Compound	Symmetry	Case	Functional	Remark	Result	experiment
ordered Sc<sub>1.5</sub>Al<sub>1.5</sub>NO<sub>3</sub>	C2/m	Sn replacing Sc (4-fold site), 1 out of 6	HSE06	-	calculated width of the largest electronic gap close to E<sub>F</sub> 0.885 eV; calculated HOMO-LUMO energy gap ΔE<sub>HL</sub> 0.479 eV; cell spin magnetic moment 1 μ_B; largest on-site spin moment 0.277 μ_B	-
minium (red lead)	-	Cr replacing Pb (6-fold site), 1 out of 12	r²SCAN	-	calculated width of the largest electronic gap close to E<sub>F</sub> 0.489 eV; calculated HOMO-LUMO energy gap ΔE<sub>HL</sub> 0.374 eV	undoped Pb3O4 (red lead, P42/mbc): band gap 2.14 eV
scheelite lutetium orthovanadate	-	-	revPBE0	-	calculated width of the largest electronic gap close to E<sub>F</sub> 5.119 eV; calculated HOMO-LUMO energy gap ΔE<sub>HL</sub> 5.119 eV	LuVO4 (I41/amd): band gap 3.8 eV (single crystal)
clinoenstatite-type magnesium metagermanate	-	Au replacing Mg (site 2 of 2), 12.5% Au doping	r²SCAN	doubtful	calculated width of the largest electronic gap close to E<sub>F</sub> 0.999 eV	undoped MgGeO3 (Pbca): optical gap 5.68 eV (polycrystal, 295 K, diffuse reflectance)
monoclinic arsenic telluride	-	-	HSE06	-	calculated width of the largest electronic gap close to E<sub>F</sub> 0.820 eV; calculated HOMO-LUMO energy gap ΔE<sub>HL</sub> 0.820 eV	band gap 1.0 eV (monoclinic, 0 K)
scheelite-type hafnium germanate	-	W replacing Ge, 1 out of 4	HISS	doubtful	calculated width of the largest electronic gap close to E<sub>F</sub> 3.300 eV	-
MgBe<sub>2</sub>Te<sub>3</sub>	Cc	B replacing Be (site 1 of 2), 1 out of 12	HSE06	-	calculated width of the largest electronic gap close to E<sub>F</sub> 1.956 eV; calculated HOMO-LUMO energy gap ΔE<sub>HL</sub> 0.333 eV; cell spin magnetic moment 1 μ_B; largest on-site spin moment 0.277 μ_B	-
SrPtTeO<sub>6</sub>	P312	neutral interstitial Sr, supercell of 27 atoms	HISS	-	calculated width of the largest electronic gap close to E<sub>F</sub> 3.452 eV; calculated HOMO-LUMO energy gap ΔE<sub>HL</sub> 3.452 eV	-